First-principles data

## SrGe2P2 (R-3m), +0.75% uniaxial strain along [0001]
r2SCAN+rVV10 results
atomic volume: 22 Å³/atom

## PdNi2InSb (No. 156), +3% equibiaxial strain in (0001)
LAK results
theoretical E_gap: 0.0 eV

## NiAg3 (No. 194)
SevenNet-l3i5 (machine-learned potential) results
formation enthalpy: 0.2 eV atom⁻¹

## Ti2Pd3NiGe3 (No. 38), -2.25% equibiaxial strain in (001)
PET-MAD-S 1.6 (machine-learned potential) results
atomic volume: 15 Å³/atom

## Ca2RuPdZn (No. 44)
optPBE-vdW results
DOS within ~0.2 eV of EF: 0.582 states/eV per atom

## Mn2GaS4 (Fd-3m)
r2SCAN meta-GGA results
remark: not the ground state
net magnetic moment μ: 1.3 μ_B/atom

## InB7P6As2 (P3m1)
r2SCAN+D3(BJ) results
atomic volume: 14 Å³/atom

## AgSbH6 (No. 139)
WC results
DOS within ~0.4 eV of EF: 0.128 states/eV per atom

## NbMo (No. 221), uniaxial strain ∥ [110]: -1%
DFT (PBEsol) results
lowest ω_opt(Γ) (< 0 if imaginary): 256.5 cm⁻¹

## MgB4 (No. 62), +3.6% equibiaxial strain in (001)
MS-PBEl results
atomic volume: 9 Å³/atom
experiment: unstrained MgB4 (Pnma): volume = 9.04 Å³/atom (diffraction)

## Cu2HgGeTe4 (Aem2)
PET-MAD-S 1.6 (machine-learned potential) results
formation enthalpy: -0.1 eV atom⁻¹

## CaAuIn (No. 62), at a pressure of 4 GPa
r2SCAN meta-GGA results
longest In–neighbour distance in the first coordination sphere: 2.845 Å
(V − V0)/V0: -5.346 %

## KCdCO3F (No. 187)
SCAN results
remark: doubtful
directionally averaged hole effective mass (harmonic mean): 5.947 m₀

## K7Ag5Sb4O16 (No. 3)
HSE06 hybrid DFT results
electron band mass: 0.46 m₀

## La6SbPO6 (No. 8)
DFT (PBEsol) results
atomic volume: 21 Å³/atom

## N2O (Pnma), at 4 GPa
r2SCAN+D3(BJ) results
remark: doubtful
directionally averaged hole effective mass (harmonic mean): 3.099 m₀

## Ga3AlP2As2 (Fmm2), +0.5% biaxial strain in the (100) plane
r2SCAN meta-GGA results
theoretical minimum direct band gap: 1.726 eV

## Ta4MoRuC2N4 (No. 8), +1.5% (001) biaxial strain, out-of-plane dimension fixed
r2SCAN meta-GGA results
DOS within ~0.4 eV of EF: 0.407 states/eV per atom
total energy per atom referenced to zero strain: 9.050 meV per atom
mean biaxial stress (tension positive): 8.435 GPa

## InGaNSb (No. 156)
SCAN results
atomic volume: 22 Å³/atom

## Zn2AgGaSe4 (No. 38)
MACE-MPA-0 (machine-learned potential) results
remark: without LO-TO splitting
highest optical phonon frequency at Γ: 239 cm⁻¹

## SrAs2Se3S (No. 1), ordered P1 structure with 36% unlike-atom pairs
HSE06 hybrid DFT results
atomic volume: 30 Å³/atom

## Ti2Co3Ir (R-3m)
MS-B86bl results
formation enthalpy: -0.4 eV atom⁻¹

## NiAg2CuIn2 (No. 156), -1.5% equibiaxial strain in (0001)
DFT (PBEsol) results
atomic volume: 16 Å³/atom

## Bi2VAlO6 (No. 123)
r2SCAN meta-GGA results
net magnetic moment μ: 0.2 μ_B/atom

## Cs2SiH6 (No. 225), uniaxial strain ∥ [001]: +1%
r2SCAN meta-GGA results
total energy per atom referenced to zero strain: 0.072 meV per atom
applied uniaxial stress (σ > 0 for tension): 0.208 GPa

## Na2LaSbSe4 (No. 10)
DFT (PBEsol) results
remark: without LO-TO splitting
highest optical phonon frequency at Γ: 187 cm⁻¹

## ZrGeSi4N8 (No. 82)
GFN1-xTB (tight binding) results
remark: doubtful
directionally averaged hole effective mass (harmonic mean): 8.041 m₀

## Pd3Ge (Pmmn)
DFT (PBEsol) results
formation enthalpy: -0.4 eV atom⁻¹

## Ca2TaZrO6 (No. 146)
DFT (PBEsol) results
DOS within ~0.2 eV of EF: 0.292 states/eV per atom
G_Hill: 66.04 GPa
E_Hill: 174.5 GPa
C11: 285.1 GPa
C12: 138.6 GPa
C13: 129.3 GPa

## La5Ag4Sn (P4/mmm)
AM05 results
DOS within ~0.2 eV of EF: 1.133 states/eV per atom

## La2Rh3Al (R-3m)
MACE-MPA-0 (machine-learned potential) results
C44: 22.58 GPa
Poisson's ratio (Hill): 0.346
aggregate compressional wave velocity VP: 4.304 km/s
transverse acoustic velocity vT in polycrystalline form: 2.087 km/s
ΘD (elastic): 259.4 K

## La6InSn2 (No. 189)
DFT (PBEsol) results
DOS within ~0.2 eV of EF: 1.273 states/eV per atom
G_Hill: 14.09 GPa
E_Hill: 38.49 GPa
C11: 72.59 GPa
C12: 43.03 GPa
C13: 39.25 GPa